| crystal | space group | system | experimental value | theory | remark | result |
|---|---|---|---|---|---|---|
| LiB4Ge | Pmmm | neutral B vacancy (site 1 of 2), 24-atom cell, from the pure elements | - | GGA-PBE | - | formation energy 1.15 eV |
| NbWS2Se2 | Pm | P substituting for S (site 1 of 4), 25% P | - | LDA | doubtful: the cells may differ in a second way, such as a distortion that only some of them made, so their differences needn't come from the stated change | DOS near EF (about ±0.4 eV) 0.491 states/eV per atom |
| AgGaTe2 | I-42d | Sn substituting for Ga, 1 in 8 | - | GGA-PBEsol | doubtful | substitutional energy 0.93 eV |
| clinopyroxene MgGeO3 | C2/c, #15 | - | MgGeO3 (Pbca): optical gap 5.68 eV (polycrystal, 295 K, diffuse reflectance) | HSE06@PBE | - | calculated minimum direct energy gap 4.456 eV |
| ordered Mg2.5Zn0.5Al | Amm2, #38 | - | - | GGA-PBE | - | E_f 0.00 eV per atom |
| Al2InN3 | Cmc21, #36 | C substitutional on N (3-fold site), doped with 5.56% carbon | - | GGA-PBE | - | unit-cell parameter a 9.871 Å; unit-cell parameter b 5.644 Å; length of lattice vector c 5.289 Å; average bond length at the dopant site (3 nearest neighbors) 1.984 Å; volumetric strain based on volume per atom 0.954 % |
| Sn4Pb2Se3Te3(110) surface | P2/m, #10 | film thickness 3.8 Å | - | GGA-PBE | doubtful: it includes the strain energy of another functional's geometry | surface energy γ 0.39 J m⁻² |
| SnHfS2Se2 | - | sheet | - | LAK | doubtful | ionization energy 6.21 eV |
| SnGeSiN4 | P21/m | (010) surface, 7.8 Å film | - | LDA | - | surface energy γ 2.14 J m⁻² |
| ordered Ta0.5Nb0.5P(010) surface | Pc, #7 | film thickness 14.1 Å | - | GGA-PBEsol | - | average nearest-neighbor distance 2.474 Å; separation of the film's two opposite outermost atomic planes 13.09 Å; minimum nearest-neighbour distance 2.362 Å |
| Cu3Ba2LuO6(101) surface | P4/mmm, #123 | film thickness 10.9 Å | - | GGA-PBEsol | - | work function Φ 3.49 eV |
| ZrO2 | P42/nmc | (100) surface, 5.4 Å film | - | GGA-PBE | - | ionization energy 4.95 eV |
| SrCaH4 | - | (010) film, about 14 Å thick (on the ordered crystal's own axes) | - | HSE06 | - | ionization energy 4.50 eV |
| rock-salt SnTe | Fm-3m | - | band gap 0.3 eV (NaCl type) | HSEsol | - | calculated electronic band gap 0.22 eV |
| PtPdSc2Sb2 | P-4m2, #115 | - | - | MACE-MPA-0 (machine-learned potential) | - | compression modulus 104 GPa |
| VTiO4 | Cmmm, #65 | - | - | GGA-PBEsol | - | largest local magnetic moment (spin contribution) 0.916 Bohr magnetons |
| Ag3SBr | R3 | As substituting for S, 1 in 7 | - | r²SCAN | - | substitutional energy 1.56 eV |
| ScInAl2O6 | Cm | - | - | AM05 | doubtful | orientationally averaged effective hole mass (harmonic average) 2.977 m_0 |
| SnSi2Ge3 | P3m1, #156 | - | - | GGA-PBEsol | - | E_f 0.07 eV per atom |
| rutile-type MnF2 | - | neutral H interstitial, simulation box of 24 atoms | - | r²SCAN+rVV10 | doubtful | largest local magnetic moment (spin contribution) 4.202 Bohr magnetons |
| TiHfCO | R3m, #160 | neutral antisite Ti on the Hf sublattice, 28-atom cell, chemical potentials of the pure elements | - | r²SCAN | - | formation energy -0.01 eV |
| HfTi4VN6 | P3m1 | O substituting for N (site 2 of 6), 16.7% O | - | r²SCAN | - | unit-cell parameter a 3.038 Å; length of lattice vector c 14.78 Å; average bond length at the dopant site (6 nearest neighbors) 2.220 Å; volumetric strain based on volume per atom 1.198 % |
| AlGa2As2Sb(100) surface | Pmn21, #31 | film thickness 6.2 Å | - | PET-OMAD-S (machine-learned potential) | - | surface energy γ 0.64 J m⁻² |
| Ge7C | P-43m, #215 | neutral missing C atom, simulation box of 32 atoms | - | GFN1-xTB (tight binding) | - | DOS near EF (about ±0.4 eV) 0.343 states/eV per atom |
| RuCuAl4 | R-3m | (11-20) surface, 6.1 Å film | - | SevenNet-l3i5 (machine-learned potential) | - | surface energy γ 1.27 J m⁻² |
| InP | - | (110) film, t ≈ 8 Å, outermost P atoms replaced with N | - | r²SCAN | - | ionization energy 4.96 eV |
| PtS2 | P-3m1, #164 | sheet, 4L | - | MS2 | - | electron band mass 0.38 m_0 |
| Al2GaIn2As5(010) surface | Cm, #8 | film thickness 4.1 Å | - | HSE06@PBE | - | calculated electronic band gap 2.32 eV |
| ordered Hf0.5Zr0.5C(11-20) surface | P-6m2, #187 | film thickness 10.0 Å | - | PW91 | - | work function Φ 2.90 eV |
| α-Ga2O3 | R-3c | N substituting for O, 4.17% N | undoped Ga2O3 (α, corundum, R-3c): band gap 5.1 eV | HSE06@PBE | doubtful | calculated widest gap in the density of states around EF 2.357 eV |
| Ge3Si | Cm | - | - | HSE06 | - | calculated electronic band gap 0.74 eV |
| AlGa3Mg2O8 | R-3m, #166 | - | - | SevenNet-l3i5+D3(BJ) (machine-learned potential) | - | E_f -2.42 eV per atom |